Computed values

Task: estimate the GGA-PBE result for GeAl2HfO6 (P4/mmm).
Answer: electron effective mass m* 0.43 m_0

Q: What does GGA-PBE give for PbHg4S5 (Imm2) (biaxially strained by -1% in the (100) plane)?
A: The unit cell dimension a is 4.339 angstrom, the b-axis length is 21.82 angstrom, the c is 5.992 angstrom, the mass per unit volume is 6.847 g/cm³, the mean nearest-neighbor separation is 2.613 angstrom and the minimum first-shell coordination distance d_min of S is 2.586 angstrom.

Task: estimate the PBE+D3(BJ) result for Sb2SeTe2 (R3m) (+2% uniaxial strain along [11-20]).
Answer: average volume per atom 30 A^3/atom
In the lab, unstrained Sb2SeTe2 (R-3m) shows a volume of 30.32 Å³/atom (302 K, diffraction).

Task: estimate the PET-OMat-S (machine-learned potential) result for pyrite-type RuS2 (Pa-3) (+1.5% biaxial strain in the (001) plane).
Answer: average volume per atom 15 A^3/atom
As measured, unstrained RuS2 (Pa-3) has a volume of 14.72 Å³/atom (diffraction).

Q: What does GGA-PBE give for Cu2ZnTiSe4 (I-42m)?
A: The average volume per atom is 23 A^3/atom.

Q: What does PET-OMat-S (machine-learned potential) give for AuNiSn2 (P3m1) (remark: without LO-TO splitting)?
A: The highest Γ-point phonon frequency is 251 1/cm.

Q: What does PBE+U give for GdNi4Sn2 (P4_2/mnm)?
A: The unit cell dimension a is 7.553 angstrom and the c is 4.076 angstrom.

Q: What does GGA-PBEsol give for BaPbZr2O6 (Pmm2) (biaxially strained by -3% in the (001) plane)?
A: The maximum first-shell Ba–neighbour separation r_max is 3.265 angstrom and the lattice strain Δd/d0 of the (001) planes is 3.662 %.

Task: estimate the GGA-PBEsol result for SrHfSb2Se2 (P4mm) (cell parameters taken from SrHfSb2Te2).
Answer: mean nearest-neighbor separation 2.904 angstrom and average first-shell bond length around the Se site 3.380 angstrom

Task: estimate the GFN1-xTB (tight binding) result for NbMo3S8 (P-6m2) (+1.5% biaxial strain in the (0001) plane) (remark: doubtful: it relaxed to a cell whose proportions differ from the given one's by over 8%).
Answer: average volume per atom 18 A^3/atom

Q: What does GGA-PBEsol give for PbCdSSe (R3m)?
A: The frequency of the lowest Γ-point optical mode (negative values denote imaginary frequencies) is 64.99 1/cm.

Q: What does GGA-PBEsol give for InGa2N3 (P3m1) (+4.5% shear, axes [11-20] and [0001])?
A: The mean nearest-neighbor separation is 1.981 angstrom, the minimum first-shell coordination distance d_min of N is 1.923 angstrom and the maximum first-shell N–neighbour separation r_max is 2.175 angstrom.

Task: estimate the GW (G₀W₀@PBE) result for 2H-AgAlO2.
Answer: calculated min. direct gap 3.796 eV

Q: What does HSE06@PBE give for clinopyroxene MgGeO3 (C2/c) (+2.4% uniaxial strain along [001])?
A: The calculated min. direct gap is 4.553 eV.
As measured, unstrained MgGeO3 (Pbca) has an optical gap of 5.68 eV (polycrystal, 295 K, diffuse reflectance).

Q: What does rev-vdW-DF2 give for PbGeO2 (Cmc2_1) (cell parameters taken from SnGeO2)?
A: The mean nearest-neighbor separation is 2.011 angstrom and the average Pb-site bond length (4 nearest neighbors) is 2.426 angstrom.

Q: What does revPBE give for Hg2SeTe (R-3m)?
A: The N(E) within ~0.2 eV of EF is 0.602 states/eV per atom and the avg. Fermi velocity vF is 5.980 10⁵ m/s.